First-principles data

## CoK4O3 (Cc)
PBE+U results
net magnetization: 0.4 μB per atom

## Mg2SSe (R-3m), +2.4% biaxial strain in the (11-20) plane
LDA results
calculated smallest valence-to-conduction band gap at the same k-point: 2.377 eV

## NiCo2Ti3Si3 (Amm2), biaxial ε∥ = +2.25%, (001) plane
PBE results
calculated band-gap energy: 0.0 eV

## ordered PbS0.5Se0.5 (P2/m)
PBEsol results
remark: doubtful: the gap is so narrow that the bands may be crossed or inverted
calculated band-gap energy: 0.1 eV
lab value: PbS0.5Se0.5 (alloy, Fm-3m): band gap = 0.33 eV (300 K)

## ordered Si0.5Ge0.5 (Imm2), uniaxial strain ε = -1.6% along [100]
PW91 results
calculated smallest valence-to-conduction band gap at the same k-point: 0.427 eV

## SnSi5 (P3m1), using the GeSi5 cell parameters
GFN1-xTB (tight binding) results
C44: 25.38 GPa

## ordered Ga0.75Al0.25N (Pmc2_1), uniaxial strain ε = -1.5% along [100]
PBE results
elastic strain energy: 2.434 meV atom⁻¹
uniaxial stress (+ tensile, − compressive): -4.442 GPa

## ordered In0.5Ga0.5N (P4/mmm)
LAK results
remark: doubtful
average DOS within approximately ±0.2 eV of the Fermi level: 0.045 states/eV per atom